DFT results

| formula | symmetry | system | experiment | method | remark | calculated band gap [eV] |
|---|---|---|---|---|---|---|
| indium(II) sulfide | - | ultrathin sheet, bilayer, 180° twist, S on top of S | - | HSE06@PBE | - | 2.30 |
| ordered KBr₀.₅I₀.₅ | C2/m | - | - | r²SCAN | - | 4.82 |
| beryllium iron cobalt silicide BeFeCoSi | F4̄3m | - | - | PBEsol | - | 0.00 |
| NbPbSi₂C₂Sn₂ | Pm | m/n superlattice, m = 1, n = 1 | - | SCAN | - | 0.00 |
| tungsten(IV) selenide | - | ultrathin sheet, parallel bilayer, Se-on-Se stacking | - | HSE06 | doubtful: the step to a band edge, which was taken from another method's bands, may not hold here | 2.07 |
| ordered RhSi₀.₅Ge₀.₅ | P2₁/c | m/n superlattice, m = 2, n = 2 | - | PBEsol | - | 0.00 |
| half-Heusler titanium nickel stannide | F4̄3m | - | - | r²SCAN | - | 0.52 |
| WSeTe | - | ultrathin sheet, parallel bilayer, Te-on-Se stacking | - | HSE06@PBE | - | 1.33 |
| LiAgTa2O6 | R32 | 1 + 1 superlattice | - | HSE06@PBE | - | 3.94 |
| InSbSe₂Te | - | ultrathin sheet, 180°-twisted bilayer, Te-on-Se stacking | - | PBE+D4+SOC | doubtful: the gap is so narrow that the bands may be crossed or inverted | 0.04 |
| ZrSSe | - | ultrathin sheet, 180°-twisted bilayer, Se-on-Zr stacking | - | HSE06 | - | 1.23 |
| FeB-type hafnium monosilicide | Pnma | - | - | PBE | - | 0.00 |
| rock-salt mercury monoxide | - | - | HgO (Pnma): band gap 1.9 eV (powder) | r²SCAN | - | 0.00 |
| VTeSe | - | ultrathin sheet, bilayer, 180° twist, Se above a hollow site | - | LDA | - | 0.00 |
| WVSeSTe₂ | P3m1 | m/n superlattice, m = 2, n = 2 | - | PBE+D3(BJ) | - | 0.00 |
| Ag-In-Sn compound Ag₂InSn | P2/c | m/n superlattice, m = 4, n = 4 | - | PBE | - | 0.00 |